MACE-MPA-0 (machine-learned potential) gives Cu₃Mg₂Sb (R3̄m) an enthalpy of formation of -0.09 eV per atom. PBEsol predicts that ZnMg₄S₂Se₃ (Imm2) ((001)-plane biaxial strain: +1.5%, cell clamped out of plane) has a strain energy per atom of 3.774 meV per atom and an average in-plane stress (σ_xx + σ_yy)/2 (tensile > 0) of 1.638 GPa. r2SCAN gives AlScBi₂O₆ (R3) (+1.5% equibiaxial strain in (0001)) (remark: without LO-TO splitting) a highest-frequency Γ mode without LO–TO splitting of 695 cm⁻¹. r2SCAN predicts that KRb₃Br₄F₄ (Amm2) has a one-third of the trace of the high-frequency dielectric tensor of 2.681 and a n_∞ (orientational average) of 1.637. HSE12s predicts that Zn₃Pt (Pmm2) has an atomic volume of 14.5 Å³ per atom. LDA predicts that Y₂Se₂S (P1̄) has a hole effective mass m_h* harmonically averaged over directions of 0.493 mₑ. r2SCAN gives wurtzite GaP (P63mc) (at 1.5 GPa) a theoretical min. direct gap of 1.789 eV. Measurements on GaP (P63mc) find a band gap of 2.19 eV (nanostructure, film, 10 K, photoluminescence excitation). HSE06 predicts that AuBiO2 (P21/m) has an enthalpy of formation of -0.67 eV per atom. HISS gives FeIr7 (Fm-3m) (remark: not the ground state) a theoretical energy gap of 0.00 eV. r2SCAN predicts that ordered Ge₀.₂₅Si₀.₇₅ (Cmme) has a cell parameter a of 3.880 angstrom, a b-axis length of 9.457 angstrom, a c-axis lattice parameter of 9.559 angstrom, a crystallographic density D_x of 2.971 g/cm³, a nearest-neighbor distance averaged over all atoms of 2.367 angstrom and a mean nearest-neighbour (NN) distance of silicon for a coordination number of 4 of 2.373 angstrom. PET-OMat-S (machine-learned potential) predicts that AlMoO₄ (Cmmm) (using the MoInO₄ cell parameters) (remark: without LO-TO splitting) has a highest-frequency Γ mode without LO–TO splitting of 627 cm⁻¹. LDA predicts that ScKO₂ (P4/nmm) has a theoretical energy gap of 3.74 eV. WC gives HfAu2 (I4/mmm) a DOS within ~0.2 eV of E_F of 0.504 states/eV per atom and a ⟨v_F⟩ of 3.140 10⁵ m/s. PBEsol gives BaAgZn2Ga (Imm2) an enthalpy of formation of -0.25 eV per atom. PBEsol gives In3AlAs3Sb (Pmm2) a Debye characteristic temperature from elastic data of 243.9 K. TASK predicts that HfZnO₃ (R3c) ([11̄00] axis strained by +1.5%, remaining dimensions unchanged) has a theoretical min. direct gap of 5.296 eV. HSE06 gives VCrB2 (Amm2) (at 10 GPa) (remark: without LO-TO splitting) a highest-frequency Γ mode without LO–TO splitting of 836 cm⁻¹. r2SCAN gives Cs3RbPd2Te4 (C2) a cell parameter a of 9.327 angstrom, a b-axis length of 11.17 angstrom, a c-axis lattice parameter of 8.170 angstrom, a crystallographic density D_x of 5.243 g/cm³, a nearest-neighbor distance averaged over all atoms of 3.125 angstrom and a cell angle beta (conventional cell) of 116.1 °. rigid-ion Morse (force field) gives Cu₂SrO₂ (I4₁/amd) (under uniaxial strain of -1.6% in the [110] direction) (remark: doubtful: it relaxed to a cell whose proportions differ from the given one's by over 8%) a strain energy per atom of 0.528 meV per atom and a tension-positive uniaxial stress of -0.768 GPa. PBEsol gives 8H-SiC (P63mc) an atomic volume of 10.3 Å³ per atom. As measured, it has a volume of 10.34 Å³/atom (8-layer polytype, diffraction). PET-OMat-S (machine-learned potential) gives BiZrTi (I4/mmm) an atomic volume of 22.8 Å³ per atom. r2SCAN predicts that ScZn3InO6 (R3m) has an atomic volume of 12.4 Å³ per atom. PET-MAD-S 1.6 (machine-learned potential) predicts that AlKS₂ (I4̄m2) has an atomic volume of 22.6 Å³ per atom. LDA (VWN) predicts that Y2In2GaN5 (R-3m) has a theoretical min. direct gap of 1.406 eV.